DFT results

an AgPd$_{2}$Sr$_{2}$(100) slab (P4/mbm, no. 127) (18.5 Å slab) was studied in DFT-PBEsol, where its surface energy equals 0.81 J/m². Within BLYP, a neutral titanium monovacancy (8-fold site) in B$_{2}$Co$_{5}$Ti$_{3}$ (P4/mbm, no. 127) (40-atom cell, chemical potentials of the pure elements) (remark: doubtful: it includes the strain energy of another functional's geometry) is found to have a formation energy of 1.73 eV. Within DFT-PBEsol, Cr$_{2}$Se$_{4}$Zn (Fd-3m, no. 227) is found to have a magnetic moment of 0.86 μB per atom. When it is measured, the saturation moment per atom is 0.8571 μB (spinel, 2 K, magnetisation). Within r²SCAN+SOC, a neutral tellurium monovacancy (next to 3 Sn) in a sheet of SnTe$_{2}$Zn (36-atom cell, chemical potentials of the pure elements) (remark: doubtful: it includes the strain energy of another functional's geometry) is found to have a formation energy of 2.04 eV. a GaLaPt$_{2}$(11-20) slab (P6$_{3}$/mmc, no. 194) (10.9 Å slab) was studied in DFT (LDA), where its density of states within about 0.2 eV of the Fermi level equals 0.483 states/eV per atom. Cd2GeSe4 (I-42m) was studied in hybrid DFT (HSE06), where its formation energy equals -0.57 eV per atom. Within DFT (r2SCAN), the (010) surface of Mn2Al3Si2 (Cm) (6.0 Å film) (remark: doubtful) is found to have a surface energy of 1.45 J/m². B substituting for N (site 1 of 5) in Cr2TiW2N5 (P3m1) (1 in 20) was studied in DFT (r2SCAN) (remark: doubtful: it includes the strain energy of another functional's geometry), where its substitution energy equals -1.91 eV. Within DFT-PBEsol, GaGeMn$_{6}$ (P-6m2, no. 187) is found to have a density of states within about 0.4 eV of the Fermi level of 1.304 states/eV per atom, a spin polarisation near the Fermi level of 45.03 % and a largest spin moment on one atom of 1.298 μB. Within WC, Cd substituting for Cu in delafossite LaCuO2 (R-3m) (12.5% Cd) is found to have a calculated widest gap near the Fermi level of 1.449 eV and a calculated gap between filled and empty levels of 0.119 eV. A neutral gallium-on-indium antisite defect (site 5 of 5) in Ga$_{3}$In$_{5}$Se$_{6}$Te$_{2}$ (P3m1, no. 156) (48-atom cell, chemical potentials of the pure elements) was studied in r²SCAN+D3(BJ), where its formation energy equals 0.06 eV. Ir$_{2}$PdTi$_{3}$ (P4/mmm, no. 123) was studied in PET-OMat-S (machine-learned potential), where its bulk modulus equals 189 GPa. Within DFT (r2SCAN), Au$_{6}$CrPd$_{2}$ (C2/m, no. 12) (remark: not the ground state) is found to have a lattice constant a of 12.15 Å, a lattice constant b of 4.030 Å, a lattice constant c of 6.448 Å, a density of 16.02 g/cm³, a mean distance to the nearest neighbour of 2.820 Å and a β of the conventional cell of 108.2 °. an OTi$_{12}$Zr$_{6}$(0001) slab (R-3m, no. 166) (9.6 Å slab) was studied in DFT-PBEsol, where its density of states within about 0.2 eV of the Fermi level equals 1.682 states/eV per atom. Within DFT-PBEsol, a neutral tin monovacancy in RuSnU (P31m, no. 157) (periodic cell with 27 atoms) is found to have a mean outward shift of the defect site's first shell of neighbours of -0.604 Å and a largest shift of a host atom of 1.922 Å. Within PET-OMat-S (machine-learned potential), CeRuSi$_{3}$ (I4mm, no. 107) is found to have a volume of 17.5 Å³ per atom. S$_{6}$SrW$_{2}$ (C2/m, no. 12) was studied in r²SCAN0, where its calculated band gap equals 2.12 eV. Titanium replacing zirconium in SZr (P4/nmm, no. 129) (substituted fraction x = 1/16) was studied in OFR2 (remark: doubtful: it includes the strain energy of another functional's geometry), where its substitution energy equals 0.53 eV. Within DFT (r2SCAN), Fe$_{5}$RuSi$_{3}$Ti$_{3}$ (Imm2, no. 44) is found to have a density of 7.243 g/cm³, a mean distance to the nearest neighbour of 2.436 Å, a lattice constant a of 4.034 Å, a lattice constant b of 12.10 Å, a lattice constant c of 5.712 Å and a mean distance from Fe to its 8 nearest neighbours of 2.465 Å. MoNb$_{2}$Zn (P4/mmm, no. 123) was studied in DFT-PBEsol, where its lowest optical phonon at the zone centre (negative if imaginary) equals 138.5 cm⁻¹. Within DFT (r2SCAN), BaCuSi (P4/nmm) is found to have a formation energy of -0.32 eV per atom. Within DFT (r2SCAN), an AuSbSnTe$_{3}$(010) slab (P2$_{1}$/m, no. 11) (6.4 Å slab) is found to have an electron affinity of 4.23 eV. Selenium replacing carbon (next to 6 Ta) in C$_{2}$N$_{3}$Nb$_{3}$Ta$_{2}$ (P3m1, no. 156) (substituted fraction x = 1/8) was studied in HSE12s, where its density of states within about 0.4 eV of the Fermi level equals 0.327 states/eV per atom. Within PET-OMat-S (machine-learned potential), Ge$_{2}$PdPt$_{2}$SiTi$_{3}$ (Amm2, no. 38) is found to have a formation energy of -0.78 eV per atom. Within DFT (LDA), a Cu$_{2}$ScY(110) slab (P4/mmm, no. 123) (7.0 Å slab) is found to have a work function of 2.85 eV. Within DFT (r2SCAN), CuGa$_{3}$P$_{2}$S$_{2}$ (P-4m2, no. 115) is found to have a volume of 19.4 Å³ per atom. Within hybrid DFT (HSE06), an InScYZn(110) slab (F-43m, no. 216) (7.5 Å slab) (remark: doubtful: it includes the strain energy of another functional's geometry) is found to have a surface energy of 1.13 J/m². Within TASK, Au$_{2}$Ga$_{2}$Zn (P-3m1, no. 164) is found to have a density of states within about 0.2 eV of the Fermi level of 0.254 states/eV per atom. Ni substituting for Fe in FeCoAl2 (I41/amd) (25% Ni) was studied in PBEsol+DMFT, where its largest lasting moment of a d shell in the paramagnet equals 0.346 μB and its largest instantaneous moment of a d shell equals 1.622 μB. Within DFT (LDA), Cr2Rh3Pt4 (C2/m) (remark: not the ground state) is found to have a density of states within about 0.2 eV of the Fermi level of 1.274 states/eV per atom, a spin polarisation near the Fermi level of 23.98 % and a largest spin moment on one atom of 2.189 μB. IrRhTa (P6$_{3}$/mmc, no. 194) was studied in hybrid DFT (HSE06), where its density of states within about 0.2 eV of the Fermi level equals 0.526 states/eV per atom. A neutral interstitial lithium atom in Se$_{5}$Te$_{2}$Zn$_{7}$ (R3m, no. 160) (periodic cell with 42 atoms) was studied in hybrid DFT (HSE06), where its calculated widest gap near the Fermi level equals 1.131 eV and its calculated gap between filled and empty levels equals 0.000 eV.